Simulation summary

crystal, space group, system, theory, result, lab value
Ti2Ir6B (titanium iridium boride), "Fm-3m, cubic", -, r²SCAN, mass per unit volume 16.98 g/cc; energy relative to the most stable decomposition products 5 meV/atom; crystal binding energy relative to isolated atoms 7.24 eV/atom; DOS at the Fermi level 0.33 per eV per atom, -
Cd8Ga8AsP7S8, "P1, triclinic", -, r2SCANh, formation energy per atom -0.7 eV/atom, -
Sr2InGe3, Pnma, (211) surface, r²SCAN, work function 3.6 eV, -
intermetallic Ir2In3, "P-3m1, trigonal", (0001) surface plane, "learned potential, on a structure that it relaxed and DFT didn't", "E_ads of CO (MLIP energy and geometry, no DFT relaxation) -2.02 eV", -
K2SnTe3 (potassium tin telluride), "Cmce, orthorhombic", -, r2SCAN+rVV10, formation energy per atom -0.8 eV/atom, -
AlTi4N3 (aluminum titanium nitride), "P63/mmc, hexagonal", -, r²SCAN, ρ(300 K) 45 μΩ-cm, "resistivity = 261 μΩ cm (295 K, research group's compilation)"
LaNiGeH, "P4/nmm, tetragonal", -, r²SCAN, shear modulus 40 GPa; Young's modulus of elasticity 104 GPa, -
AgAu7, Fm-3m, (110) surface, r2SCAN+rVV10, γ_surf 1.4 J/m², -